Crystal, Symmetry, System, Theory, Remark, Result, lab value
Sn₂Na₆S₇, C2/c, "biaxial ε_∥ = -1.5%, (100) plane", PET-OMAD-S (machine-learned potential), -, volume 24.1 Å³ per atom, unstrained Sn2Na6S7 (C2/c): volume = 24.72 Å³/atom (diffraction)
AlN, Fm-3m, -, GW (G₀W₀@PBE), -, theoretical smallest direct gap 7.155 eV, "AlN (F-43m): smallest direct gap = 5.93 eV (film, spectroscopic ellipsometry)"
CuPt-ordered In₂AsSb, R3m, -, PBEsol+D3(BJ), doubtful, density of states within about 0.2 eV of the Fermi level 0.027 states/eV per atom, -
ReMoW₂S₈, Imm2, -1.2% [100] uniaxial strain, optB88-vdW, -, volume 18.3 Å³ per atom, -
Ta2TiVC4, P2/m, -, PBE, -, volume 10.4 Å³ per atom, -
LaH2F, P4/mmm, -, PBE, without LO-TO splitting, highest zone-center phonon frequency 1169 cm⁻¹, -
Ge₂Bi₂Te₅, Cm, -, PW91, doubtful: it includes the strain energy of another functional's geometry, formation energy -0.11 eV per atom, "Ge2Bi2Te5 (P-3m1): formation enthalpy = -210 kJ/mol, or -0.2418 eV/atom (powder, 298 K, EMF of concentration cells)"
ScY₂AsN₄, Pmm2, -, PBE, -, theoretical smallest direct gap 0.468 eV, -
Zn₃CrAs₂Cl₂, Cmm2, -, HSEsol, -, net magnetic moment 0.50 μB per atom, -
AlAgCo, I4mm, -, RPBE, -, theoretical band gap 0.00 eV, -
PbZrO3, Amm2, +3% biaxial strain in the (001) plane, LDA, -, theoretical smallest direct gap 2.707 eV, -
Zn₃MgO₄, P3m1, "biaxial ε_∥ = +0.5%, (0001) plane", rigid-ion Morse (force field), -, volume 11.8 Å³ per atom, -